DFT results

GeSi13 [Cm], at 1 GPa
functional: r2SCAN
lattice parameter a: 16.75 Å
cell parameter along the b axis: 3.845 Å
lattice parameter c: 9.412 Å
crystal density: 2.587 g/cm³
average nearest-neighbor distance: 2.348 Å
minimum first-shell coordination distance d_min of Si: 2.342 Å

Pt2ZnGe2 [P-3m1], at 8 GPa
functional: r2SCAN
lattice parameter a: 4.246 Å
lattice parameter c: 5.109 Å
crystal density: 12.50 g/cm³
average nearest-neighbor distance: 2.504 Å
minimum first-shell coordination distance d_min of Pt: 2.472 Å
longest Pt bond length in the first coordination shell: 2.637 Å

chalcopyrite AgGaS2 [I-42d]
functional: HSE06
lattice parameter a: 5.765 Å
lattice parameter c: 10.45 Å
crystal density: 4.623 g/cm³
average nearest-neighbor distance: 2.358 Å
minimum first-shell coordination distance d_min of S: 2.289 Å
longest S bond length in the first coordination shell: 2.568 Å
experimental value: a = 5.756, c = 10.299 Å (chalcopyrite, 301 K, X-ray powder diffraction), density 4.72 g/cm³ (chalcopyrite, X-ray)

NiIrFeV [Pmmm], -0.5% biaxial strain in the (001) plane
functional: PBEsol
remark: doubtful
lattice parameter a: 3.574 Å
cell parameter along the b axis: 3.628 Å
lattice parameter c: 3.666 Å
crystal density: 12.49 g/cm³
average nearest-neighbor distance: 2.546 Å
minimum first-shell coordination distance d_min of V: 2.546 Å

W2Ru7Co [P3m1]
functional: PBEsol
lattice parameter a: 2.706 Å
lattice parameter c: 21.35 Å
crystal density: 13.91 g/cm³
average nearest-neighbor distance: 2.613 Å
minimum first-shell coordination distance d_min of Ru: 2.538 Å
longest Ru bond length in the first coordination shell: 2.733 Å

CaMg5Se6 [C2/m], +1.6% biaxial strain in the (100) plane
functional: HSE06
lattice parameter a: 6.743 Å
cell parameter along the b axis: 11.96 Å
lattice parameter c: 6.894 Å
crystal density: 4.038 g/cm³
average nearest-neighbor distance: 2.720 Å
minimum first-shell coordination distance d_min of Se: 2.675 Å

ordered Hf1.5Ti0.5CrSi2 [Amm2], +2% uniaxial strain along [100]
functional: r2SCAN
lattice parameter a: 3.829 Å
cell parameter along the b axis: 9.113 Å
lattice parameter c: 8.938 Å
crystal density: 8.516 g/cm³
average nearest-neighbor distance: 2.485 Å
minimum first-shell coordination distance d_min of Ti: 2.540 Å

gray arsenic [R-3m], -1.2% biaxial strain in the (0001) plane
functional: r2SCAN+D3(BJ)
lattice parameter a: 3.714 Å
lattice parameter c: 10.85 Å
crystal density: 5.761 g/cm³
average nearest-neighbor distance: 2.502 Å
minimum first-shell coordination distance d_min of As: 2.502 Å
longest As bond length in the first coordination shell: 2.502 Å
experimental value: unstrained As (grey, R-3m): density 5.727 g/cm³ (298 K); unstrained As (α (A7), R-3m): a = 3.76, c = 10.55 Å (hexagonal axes)

ZnPtHfMg [P42/mmc]
functional: r2SCAN
lattice parameter a: 4.552 Å
lattice parameter c: 6.565 Å
crystal density: 11.31 g/cm³
average nearest-neighbor distance: 2.806 Å
minimum first-shell coordination distance d_min of Zn: 2.806 Å
longest Zn bond length in the first coordination shell: 2.806 Å

FeAg3C6N6 [P-31m]
functional: PBEsol
lattice parameter a: 6.649 Å
lattice parameter c: 7.367 Å
crystal density: 3.153 g/cm³
average nearest-neighbor distance: 1.369 Å
experimental value: a = 7.028, c = 7.255 Å (295 K, powder X-ray diffraction)

WVNbTaTe8 [Cm], +4.5% biaxial strain in the (100) plane
functional: r2SCAN+rVV10
lattice parameter a: 27.26 Å
cell parameter along the b axis: 3.815 Å
lattice parameter c: 6.588 Å
crystal density: 7.640 g/cm³
average nearest-neighbor distance: 2.777 Å
minimum first-shell coordination distance d_min of V: 2.773 Å

hexagonal SrNiO3 [P63/mmc]
functional: HSE06
lattice parameter a: 5.385 Å
lattice parameter c: 4.733 Å
crystal density: 5.430 g/cm³
average nearest-neighbor distance: 2.016 Å
experimental value: a = 5.355, c = 4.86 Å

orpiment (As2S3) [P21/c], +2% biaxial strain in the (010) plane
functional: r2SCAN+D3(BJ)
lattice parameter a: 4.366 Å
cell parameter along the b axis: 9.517 Å
lattice parameter c: 12.42 Å
crystal density: 3.373 g/cm³
average nearest-neighbor distance: 2.272 Å
minimum first-shell coordination distance d_min of S: 2.255 Å
experimental value: As2S3 (monoclinic layered orpiment, P21/c): a = 4.22, b = 9.57, c = 11.46 Å (powder XRD, on the paper's own axes); unstrained As2S3 (monoclinic, P21/c): density 3.46 g/cm³ (298 K)

ZnCrTi2 [P4/mmm]
functional: r2SCAN
lattice parameter a: 3.088 Å
lattice parameter c: 6.133 Å
crystal density: 6.051 g/cm³
average nearest-neighbor distance: 2.631 Å

C6H14P4O4Te2 [P-1], -1.2% biaxial strain in the (001) plane
functional: rVV10
lattice parameter a: 5.860 Å
cell parameter along the b axis: 7.513 Å
lattice parameter c: 10.14 Å
crystal density: 2.175 g/cm³
average nearest-neighbor distance: 1.370 Å
minimum first-shell coordination distance d_min of Te: 2.050 Å

Ga2S2Te [I41md], -1% biaxial strain in the (110) plane
functional: HSE06
lattice parameter a: 7.133 Å
lattice parameter c: 10.15 Å
crystal density: 4.259 g/cm³
average nearest-neighbor distance: 2.344 Å
minimum first-shell coordination distance d_min of Ga: 2.290 Å
longest Ga bond length in the first coordination shell: 2.559 Å

ordered Al0.625Ga0.375N [C222]
functional: HSE06
lattice parameter a: 5.800 Å
cell parameter along the b axis: 8.217 Å
lattice parameter c: 5.801 Å
crystal density: 5.479 g/cm³
average nearest-neighbor distance: 2.025 Å
minimum first-shell coordination distance d_min of Ga: 2.046 Å

W3Ta2N5 [Amm2], +1% biaxial strain in the (001) plane
functional: r2SCAN
lattice parameter a: 2.917 Å
cell parameter along the b axis: 2.918 Å
lattice parameter c: 24.93 Å
crystal density: 15.39 g/cm³
average nearest-neighbor distance: 2.209 Å
minimum first-shell coordination distance d_min of N: 2.188 Å

Ba4Al2Ge2AsP [Pm]
functional: r2SCAN
remark: doubtful: two programs disagree under PBEsol
lattice parameter a: 8.014 Å

GaCrSe3 [P21/m], spins ferromagnetic
functional: r2SCAN+rVV10
lattice parameter a: 6.292 Å
cell parameter along the b axis: 3.728 Å
lattice parameter c: 10.08 Å
crystal density: 5.074 g/cm³
average nearest-neighbor distance: 2.422 Å
conventional unit-cell parameter β: 96.99 deg

Pt4Ni3Ga [I4/mmm]
functional: PBEsol
lattice parameter a: 3.844 Å
lattice parameter c: 14.27 Å
crystal density: 16.16 g/cm³
average nearest-neighbor distance: 2.607 Å

Bi2GdO4Cl [P4/mmm], -2% biaxial strain in the (001) plane
functional: PBEsol
lattice parameter a: 3.790 Å
lattice parameter c: 9.011 Å
crystal density: 8.656 g/cm³
average nearest-neighbor distance: 2.367 Å
minimum first-shell coordination distance d_min of Bi: 2.210 Å
longest Bi bond length in the first coordination shell: 2.210 Å
experimental value: unstrained Bi2GdO4Cl (P4/mmm): a = 3.876, c = 8.922 Å (powder, diffraction)

ReMo2WS8, 2D form
functional: r2SCAN
lattice parameter a: 3.242 Å
cell parameter along the b axis: 11.04 Å
average nearest-neighbor distance: 2.395 Å
thickness d from the bottommost to the topmost atom: 3.089 Å
minimum first-shell coordination distance d_min of S: 2.379 Å
longest S bond length in the first coordination shell: 2.415 Å

TaNb3N4 [P21/m], at 3 GPa
functional: r2SCAN
lattice parameter a: 6.221 Å
cell parameter along the b axis: 4.343 Å
lattice parameter c: 7.057 Å
crystal density: 9.983 g/cm³
average nearest-neighbor distance: 2.131 Å
minimum first-shell coordination distance d_min of N: 2.062 Å

Cd5S4Se [R3m], -1% biaxial strain in the (0001) plane
functional: r2SCAN
lattice parameter a: 4.153 Å
lattice parameter c: 51.89 Å
crystal density: 4.945 g/cm³
average nearest-neighbor distance: 2.550 Å
minimum first-shell coordination distance d_min of S: 2.536 Å
longest S bond length in the first coordination shell: 2.547 Å

LaCuO3 [Pm-3m], at 4 GPa
functional: r2SCAN
lattice parameter a: 3.815 Å
crystal density: 7.488 g/cm³
average nearest-neighbor distance: 2.066 Å
minimum first-shell coordination distance d_min of Cu: 1.908 Å
longest Cu bond length in the first coordination shell: 1.908 Å
relative volume variation: -1.965 %

FeZr2Hf4As2 [Amm2]
functional: r2SCAN
lattice parameter a: 3.499 Å
cell parameter along the b axis: 12.95 Å
lattice parameter c: 7.493 Å
crystal density: 10.78 g/cm³
average nearest-neighbor distance: 2.719 Å

AgBaF6 [R-3m]
functional: r2SCAN
lattice parameter a: 7.524 Å
lattice parameter c: 7.187 Å
crystal density: 5.078 g/cm³
average nearest-neighbor distance: 2.088 Å

C2CdN2Se2 [C2/m], at 0.5 GPa
functional: r2SCAN+D3(BJ)
lattice parameter a: 12.32 Å
cell parameter along the b axis: 3.808 Å
lattice parameter c: 5.791 Å
crystal density: 3.944 g/cm³
average nearest-neighbor distance: 1.577 Å
avg. NN distance at the Cd site (4 neighbors): 2.748 Å

CdCuNaS2 [P3m1], at 3 GPa
functional: HSE06
lattice parameter a: 3.943 Å
lattice parameter c: 7.136 Å
crystal density: 4.546 g/cm³
average nearest-neighbor distance: 2.489 Å
minimum first-shell coordination distance d_min of Cd: 2.509 Å
longest Cd bond length in the first coordination shell: 2.537 Å

ordered La2GeS0.5Se0.5 [Cmmm], at 2 GPa
functional: r2SCAN
lattice parameter a: 8.612 Å
cell parameter along the b axis: 12.15 Å
lattice parameter c: 4.304 Å
crystal density: 5.989 g/cm³
average nearest-neighbor distance: 3.023 Å
minimum first-shell coordination distance d_min of La: 3.009 Å

ordered Hg0.2Zn0.8S0.4Te0.6 [R3m], -0.5% biaxial strain in the (0001) plane
functional: r2SCAN
lattice parameter a: 4.158 Å
lattice parameter c: 51.88 Å
crystal density: 5.830 g/cm³
average nearest-neighbor distance: 2.484 Å
minimum first-shell coordination distance d_min of Hg: 2.755 Å
longest Hg bond length in the first coordination shell: 2.768 Å